Crystal; Symmetry; System; Functional; Remark; Result; experimental value
GaB₃N₂As₂; Pmm2; -; rev-vdW-DF2; -; "density 3.878 g/cm³; mean distance to the nearest neighbour 1.643 Å; lattice constant a 3.136 Å; lattice constant b 6.941 Å; lattice constant c 5.508 Å; mean distance from the As site to its first shell of neighbours 1.963 Å"; -
CaPdF6; R-3; -; PET-MAD-S 1.6 (machine-learned potential); doubtful: it relaxed to a cell whose proportions differ from the given one's by over 8%; volume 14.0 Å³ per atom; volume 14.18 Å³/atom (diffraction)
LuOBiS₂; P4/nmm; same cell size and shape as LaOBiS₂; PBE+D3(BJ)-ATM; -; calculated band gap 0.90 eV; -
L12 LiAl₃; -; +6.75% [001]/[110] shear strain; r2SCAN+D3(BJ)-ATM; without LO-TO splitting; top optical phonon 431 cm⁻¹; -
Y₃AlN₄; Pm3̄m; -; PBEsol; -; "shear modulus (Hill average) 128.2 GPa; Young's modulus (Hill average) 308.9 GPa; elastic constant C11 345.5 GPa; elastic constant C12 88.47 GPa; elastic constant C44 128.0 GPa"; -
TaNb₃N₄; C2/m; -; PBEsol; -; density of states within about 0.2 eV of the Fermi level 0.427 states/eV per atom; -
quartz (SiO₂); P3₂21; -; PBEsol+D3; -; energy of formation -2.85 eV per atom; formation enthalpy -910.6 kJ/mol, or -3.146 eV/atom (298.15 K, CODATA key value)
Pb₂ZrTiO₆; P4/mmm; -; PBEsol; -; mean electron mass 0.27 electron masses; -
PbCdI₄; P3m1; -; PBE+D3(BJ); without LO-TO splitting; top optical phonon 136 cm⁻¹; -
CdS; P6₃mc; same cell size and shape as CdSe; PBE+D3; -; lowest optical phonon at the zone centre (negative if imaginary) 45.37 cm⁻¹; -
L12 Ag₃Mg; -; -; PET-OMAD-S (machine-learned potential); without LO-TO splitting; top optical phonon 229 cm⁻¹; -
Li₄SnSiP₄; Amm2; under 12 GPa pressure; PBE; -; volume 15.4 Å³ per atom; -